DFT results

Compound, Symmetry, System, Method, Remark, Result, experimental value
Sb₂SSeTe, "P2₁/m, monoclinic", -, HLE16, -, theoretical smallest direct gap 0.794 eV, -
Rb2NaP, P63/mmc, +0.75% biaxial strain in the (0001) plane, PBEsol, -, theoretical smallest direct gap 0.295 eV, -
BeLi₂SiTe₄, "I-4, tetragonal", -, TASK, -, theoretical smallest direct gap 3.039 eV, -
cubic zinc peroxide, -, +1% biaxial strain in the (110) plane, GW (G₀W₀@HSE06), -, theoretical smallest direct gap 5.655 eV, -
Li₂AgBiBr₆, "R3, rhombohedral", -, HSE06, -, theoretical smallest direct gap 3.946 eV, -
antimonselite (antimony selenide), -, -2% biaxial strain in the (010) plane, sX-LDA, -, theoretical smallest direct gap 1.111 eV, "unstrained Sb2Se3 (orthorhombic, Pnma): smallest direct gap 1.17 eV (298 K)"
SrMg2Zr2O7, Imm2, -, r2SCAN+D3(BJ), -, theoretical smallest direct gap 4.343 eV, -
Cs₂Hg₃Pb₂S₈, "P-1, triclinic", -, HSE12s, -, theoretical smallest direct gap 2.160 eV; hole mass (harmonic mean over directions) 1.253 m_e, -
BeZnSe2, P-4m2, -, mBJ, -, theoretical smallest direct gap 3.672 eV, -
HfSTe, "R-3m, rhombohedral", -, HSE06+D3(BJ), doubtful: the gap is so narrow that the bands may be crossed or inverted, theoretical smallest direct gap 1.038 eV, -
LiVCoAl, "F-43m, cubic", -1.2% biaxial strain in the (001) plane, B1WC, -, "theoretical smallest direct gap 1.499 eV; energy relative to the unstrained cell 3.427 meV/atom; mean in-plane stress, positive in tension -3.815 GPa", -
Mg₂Cd₃S₅, "R-3m, rhombohedral", -2% biaxial strain in the (10-10) plane, SCAN0, -, theoretical smallest direct gap 3.399 eV, -
Mg₄ZnS₂Se₃, "Imm2, orthorhombic", -, LDA, -, theoretical smallest direct gap 2.182 eV, -
K5H4Cl, Immm, -, HSE06, -, theoretical smallest direct gap 4.720 eV; shear modulus (Hill average) 10.37 GPa; Young's modulus (Hill average) 25.18 GPa; Poisson's ratio (Hill average) 0.215; longitudinal speed of sound in a polycrystal 4.297 km/s; transverse speed of sound in a polycrystal 2.590 km/s, -
Pb₄MgS₅, "R-3m, rhombohedral", at 0.5 GPa, PBEsol, doubtful: the gap is so narrow that the bands may be crossed or inverted, theoretical smallest direct gap 0.389 eV, -
CdZn₃S₂Se₂, "Amm2, orthorhombic", -, r²SCAN, -, theoretical smallest direct gap 1.663 eV, -
Cs₂KRbAu₂P₂, "Pm, monoclinic", -, LDA, -, theoretical smallest direct gap 0.670 eV, -
Ga5P2As3, Imm2, -, r2SCAN+D3(BJ), -, theoretical smallest direct gap 1.442 eV, "GaAs0.6P0.4 (alloy, F-43m): band gap 1.91 eV (300 K)"
ZnSiPSb, "I2₁2₁2₁, orthorhombic", on the lattice of ZnSiPAs, ωB97X, -, theoretical smallest direct gap 5.023 eV, -
ZnAlNO, "Pca2₁, orthorhombic", -, r2SCAN+D3(BJ), -, theoretical smallest direct gap 2.792 eV, -
Rb2NaInF6, I4/m, "+3.6% biaxial strain in the (110) plane, other dimensions held", HSE06, -, theoretical smallest direct gap 7.496 eV, -
CdB₂GeO₆, "R-3, rhombohedral", -, HSE06, -, theoretical smallest direct gap 5.782 eV, -
CuGaSnTe₄, "I-4, tetragonal", on the lattice of CuAlSnTe4, HSE06, -, theoretical smallest direct gap 1.187 eV, -
B₃N₂As, "I-4m2, tetragonal", -1.2% uniaxial strain along [001], DSH, -, theoretical smallest direct gap 2.000 eV, -
CsCuCdS₂, "Cmme, orthorhombic", on the lattice of CsCuCdSe2, HSE06, -, theoretical smallest direct gap 3.134 eV, -
NaGeAs, "R3m, rhombohedral", on the lattice of NaGeP, LDA, -, theoretical smallest direct gap 1.400 eV, -
Lu₂C₃N₆, "R32, rhombohedral", +2.25% biaxial strain in the (10-10) plane, rSCAN, -, theoretical smallest direct gap 3.962 eV, -
ScInAl₂O₆, "P-3m1, trigonal", -, LDA, -, theoretical smallest direct gap 3.334 eV, -
KSrRhH₆, "F-43m, cubic", +1% biaxial strain in the (110) plane, HSE06, -, theoretical smallest direct gap 4.457 eV, -
AlBN2, Pm, "+3.6% biaxial strain in the (100) plane, other dimensions held", LDA, -, theoretical smallest direct gap 3.174 eV, -
CsCaAt₃, "P6₃/mmc, hexagonal", -, r²SCAN, -, theoretical smallest direct gap 3.319 eV, -
Ga₅P₄Sb, "R3m, rhombohedral", at 3 GPa, GW (G₀W₀@r2SCAN), doubtful, theoretical smallest direct gap 0.891 eV, -